Mg₆S₅Se (P3m1) | AM05 | computed band gap 2.70 eV
InGaAlSb3 (P3m1), +1.2% uniaxial strain along [11-20] | PBEsol+D3(BJ)+SOC | computed band gap 0.00 eV
ScInGa2O6 (P-3m1), +2% biaxial strain in the (0001) plane | GLLB-SC | computed band gap 4.07 eV
beta-BiI (C2/m) | HSE06@PBE | computed band gap 0.92 eV [experiment: band gap 0.09 eV (ARPES)]
PbHgLi₂ (P6₃/mmc) | GGA-PBE | computed band gap 0.00 eV
lutetium tantalate (P-4m2) | HSE06@PBE | computed band gap 4.51 eV
BaNa₄N₂ (I4₁/amd) | GGA-PBEsol | computed band gap 0.00 eV
GaBP2 (P-4m2) | HSE06@PBE | computed band gap 1.08 eV
V₂ZrMoSi₄ (Pmm2) | GGA-PBEsol | computed band gap 0.00 eV
SnGe₃SSe₃ (Pm), +1.2% strain applied along the [010] axis | LDA | computed band gap 0.40 eV
GeSi₃O₈ (Immm), +3% isotropic strain within the (010) plane | GW (G0W0 from PBE) | computed band gap 5.46 eV
Zn₂CdO₃ (P6₃mc), uniaxial strain ∥ [0001]: +2.4%, transverse dimensions constant | LDA (remark: doubtful: the gap is so narrow that the bands may be crossed or inverted) | computed band gap 0.04 eV